formula & space group & system & theory & remark & calculated electronic band gap [eV] & measured \\
\hline
Ga2B2P3Sb & #160 & - & v2-sregTM & - & 0.7 & - \\
Zr3HfO8 & #25 & - & DFT (LDA) & - & 4.0 & - \\
tetradymite-type Sb2SeTe2 & - & +3.6% [1-100]/[0001] shear strain & optB88-vdW & doubtful: the gap is so narrow that the bands may be crossed or inverted & 0.0 & unstrained Sb2SeTe2 (R-3m): band gap = 0.34 eV (296 K, optical transmission) \\
Ti4PbSiN2 & #187 & - & r2SCAN+SOC & - & 0.0 & - \\